Calculated properties

Q: What does DFT-PBEsol give for Pd5IrAg2 in P2/m?
A: The V/N is 14.9 Å³/atom.

Task: estimate the DFT-PBEsol result for TiAl3-type TaPd3 (-1.5% biaxial strain in the (001) plane).
Answer: V/N 14.7 Å³/atom
Experiment gives unstrained TaPd3 (I4/mmm) a volume of 15.01 Å³/atom (diffraction).

Q: What does OFR2 give for Y2SbSe in C2/m?
A: The V/N is 26.2 Å³/atom.

Task: estimate the DFT-PBEsol result for NbWCr2 in Fm-3m.
Answer: V/N 13.8 Å³/atom

Q: What does GFN1-xTB (tight binding) give for ordered Ge0.4Sn0.6 in R3m?
A: The V/N is 29.4 Å³/atom.

Q: What does PET-OMat-S (machine-learned potential) give for Ti3CuAl2 in P2/m?
A: The V/N is 15.6 Å³/atom.

Task: estimate the DFT-PBEsol result for AuNiSb2 in P-3m1.
Answer: V/N 19.9 Å³/atom

Task: estimate the B3LYP result for GaAl4P2As3 in I-4m2.
Answer: V/N 22.5 Å³/atom

Q: What does DFT (LDA) give for ordered Zr0.5Ti0.5Te2 in P2/m (-3% uniaxial strain along [001])?
A: The V/N is 26.6 Å³/atom.

Q: What does hybrid DFT (HSE06) give for Rh3NiAl2 in P4/mmm?
A: The V/N is 12.9 Å³/atom.

Task: estimate the HISS result for In3Al3P2Sb4 in P3m1 (at 1.5 GPa).
Answer: V/N 27.8 Å³/atom

Task: estimate the r2SCAN+D4 result for TeSe3 in R-3c.
Answer: V/N 24.6 Å³/atom